Calculations on AlB7N6P2 (Pm) (under an applied pressure of 0.5 GPa) with PBE+D3(BJ) yield a volume of 11.5 Å³/atom.
Calculations on CdSSeZn (P3m1) (-1% biaxial strain parallel to (0001)) with Stillinger-Weber (force field) yield a volume of 23.1 Å³/atom.
Calculations on ZrCl4 (P2/c) with PBE+D3(BJ) yield a volume of 27.6 Å³/atom. In experiments on ZrCl4 (P2/c), the volume is 27.82 Å³/atom (diffraction).
Calculations on CrLiO4Pd2 (Pmmn) with PBE+U yield a volume of 12.8 Å³/atom.
With EAM (force field), we obtain for orthorhombic Ni3Ta (ε_[001] = +0.5%, uniaxial) a volume of 12.0 Å³/atom. In the lab, unstrained Ni3Ta (Pmmn) shows a volume of 12.22 Å³/atom (diffraction).
With PBE+U, we obtain for CdCoO2 (Pbam) a volume of 13.2 Å³/atom.
With r2SCAN meta-GGA, we obtain for AsNb4P3 (Pmm2) (+2% biaxial strain parallel to (001)) a volume of 16.7 Å³/atom.
With rSCAN, we obtain for PdIn (Pm-3m) (at 5 GPa) a volume of 16.9 Å³/atom.
With PBE+D3(BJ), we obtain for SeTeW (P6_3mc) a volume of 21.9 Å³/atom.
With DFT (PBEsol), we obtain for tetragonal barium metatitanate (ε_[001] = -0.5%, uniaxial) a volume of 12.8 Å³/atom. Experimentally, unstrained BaTiO3 (P4mm) has a volume of 12.81 Å³/atom (298 K, diffraction).
Calculations on NbSSe3W (P3m1) with rev-vdW-DF2 yield a volume of 20.6 Å³/atom.
With PET-OMAD-S (machine-learned potential), we obtain for AgTa3 (P2/m) a volume of 17.4 Å³/atom.
Calculations on Ge2SiSn (Cm) (ε_[100] = +3%, uniaxial) with DFT (PBE) yield a volume of 26.3 Å³/atom.
With PW91, we obtain for zincblende zinc monoselenide (F-43m) a volume of 23.4 Å³/atom. In the lab, ZnSe (F-43m) shows a volume of 22.76 Å³/atom (diffraction).
With PET-MAD-S 1.6 (machine-learned potential), we obtain for Cd2STe (P-4m2) a volume of 30.0 Å³/atom.
With PET-MAD-S 1.6 (machine-learned potential), we obtain for Ge3N8Si3 (Pm) (+0.75% biaxial strain parallel to (100)) a volume of 11.4 Å³/atom.